Calculated properties

BaSrMo2O8 (space group Pm), (100) in-plane biaxial strain of -1.6% by r2SCAN => lowest optical phonon at the zone centre (negative if imaginary) 45.61 cm⁻¹
Sr4ZnCuO6 (space group C2/m) by PBEsol => volume 14.4 Å³/atom
Sc2NiZn (space group P4/mmm) by r2SCAN => density 5.218 g/cm³, mean distance to the nearest neighbour 2.772 Å, lattice constant a 3.205 Å, lattice constant c 6.628 Å, mean distance from the Zn site to its 12 nearest neighbours 2.991 Å
BaCaBiF (space group P4/nmm) by r2SCAN => volume 30.6 Å³/atom
La3Zn2 (space group Immm) by PET-OMat-S (machine-learned potential) (remark: without LO-TO splitting) => highest zone-center phonon 150 cm-1
Mo3Pb (space group Pm-3n) by HSE06 => density of states within about 0.2 eV of the Fermi level 0.444 states/eV per atom
AgHg2AlO4 (space group I-42m) by PET-OMat-S (machine-learned potential) (remark: without LO-TO splitting) => highest zone-center phonon 659 cm-1
Na2CdZrO4 (space group I-4) by PBEsol => computed band gap 2.58 eV
W3RuCN (space group C2) by r2SCAN => lattice constant a 5.814 Å, lattice constant b 8.682 Å, lattice constant c 4.058 Å, density 15.36 g/cm³, mean distance to the nearest neighbour 2.070 Å, mean distance from W to its 3 nearest neighbours 2.119 Å
HfNi2Si2 (space group I4/mmm), under 5 GPa by PBEsol (remark: without LO-TO splitting) => highest zone-center phonon 543 cm-1
AuSeCl (space group P-1) by rVV10 => volume 27.2 Å³/atom
Pd2Ni (space group I4/mmm) by EAM (force field) (remark: without LO-TO splitting) => highest zone-center phonon 227 cm-1
PbSc2HfO6 (space group R3) by r2SCAN => electron effective mass 1.09 m_e
Mg4ZnCdS6 (space group C2/m), under 5 GPa by PBEsol => computed band gap 1.63 eV
Mg2La2Li2Si3Ge (space group C2) by r2SCAN => density of states within about 0.2 eV of the Fermi level 0.435 states/eV per atom
V4WRu (space group Cmmm) by PET-OMat-S (machine-learned potential) => volume 13.8 Å³/atom
KLaS2 (space group R-3m) by PBEsol => volume 28.2 Å³/atom [expt.: volume = 28.79 Å³/atom (300 K, diffraction)]
Ni4BP (space group P4/mmm) by r2SCAN => resistivity at 300 K 9.9 μΩ cm
CdMn2TiO6 (space group R3), on the lattice of CdMn2SnO6 by PBEsol => computed band gap 0.31 eV
GaSb (gallium antimonide), (111) in-plane biaxial strain of -1.2% by LDA => energy relative to the unstrained cell 3.154 meV/atom, mean in-plane stress, positive in tension -1.556 GPa
BaTeSeS (space group Pmm2) by PBEsol (remark: doubtful: the cell and its end members may not have kept one structure) => energy of mixing from BaTeSe2 and BaTeS2 in the P4mm structure 13.52 meV/atom
Au5In (space group P4/mmm) by PBEsol => volume 17.9 Å³/atom
Ba3BSbO3 (space group P6_3/mmc) by r2SCAN (remark: without LO-TO splitting) => highest zone-center phonon 1187 cm-1
YAlO3 (yttrium orthoaluminate) (space group Pnma), under biaxial strain of -2.4% in the (001) plane, other dimensions fixed by r2SCAN => static dielectric constant 15.3 [expt.: unstrained YAlO3 (Pnma): static permittivity = 15.7 (at microwave frequency)]
AuCuGa2O4 (space group P-6m2), at 8 GPa by MACE-MPA-0 (machine-learned potential) => lowest optical phonon at the zone centre (negative if imaginary) 44.81 cm⁻¹
CaGa2O4 (space group Fd-3m) by WC => hole mass (harmonic mean over directions) 3.534 m_e
Sb4AlP4As (space group I-4m2) by SCAN+rVV10 => formation energy 0.23 eV/atom
Mn3FeNi2 (space group P4/mmm), (110) in-plane biaxial strain of -1.5% by PBEsol (remark: without LO-TO splitting) => highest zone-center phonon 300 cm-1
Ag2Zn (space group I4/mmm) by optB88-vdW => volume 17.1 Å³/atom
Na2AlGaS4 (space group I-4) by PBEsol => static dielectric constant 8.3
Zr2AlSi2 (space group C2/c) by PET-OMat-S (machine-learned potential) => lowest optical phonon at the zone centre (negative if imaginary) 120.5 cm⁻¹
BaCu2P4 (space group I4/mmm) by HSE06 => computed band gap 0.00 eV